Computed values

Measurements on MnMoO4 (C2/m) find a static permittivity of 9.32 (polycrystal, 97% dense, microwave dielectric measurement). We ran HSE06 on wolframite-type MnMoO4 (space group P2/c) and found that its ε_s is 17.3.

Measurements on Ta2Mg4O9 (P-3c1) find a static permittivity of 11.5 (powder, microwave dielectric measurement). When corundum-type Ta2Mg4O9 (space group P-3c1) is calculated with r²SCAN, the ε_s is 11.9.

In experiments on Ba2MgWO6 (Fm-3m), the static permittivity is 19 (complex perovskite, at microwave frequency). We ran r2SCAN0 on double perovskite Ba2MgWO6 (space group Fm-3m) and found that its ε_s is 20.0.

As measured, Be2SiO4 (R-3) has a static permittivity of 6.21 (phenakite). We ran r2SCAN+D3 on Be2SiO4 (space group R-3) and found that its ε_s is 5.9.

In the lab, KIO4 (I41/a) shows a static permittivity of 5.09 (scheelite structure, polycrystal, 298 K). We ran PBEsol on scheelite-type KIO4 and found that its ε_s is 6.5.

Measurements on In2Te3 (α, F-43m) find a static permittivity of 16. We ran r2SCAN+D3 on In2Te3 (space group Imm2) and found that its ε_s is 12.7.

As measured, Nb2CaO6 (Pbcn) has a static permittivity of 22.8 (298 K, component 11, at 5-500 kHz). We ran PBE on fersmite (Nb2CaO6) and found that its ε_s is 21.6.

In experiments on NbYbSr2O6 (P21/c), the static permittivity is 31 (ceramic, microwave frequency). We ran HSE06 on double perovskite NbYbSr2O6 and found that its ε_s is 31.8.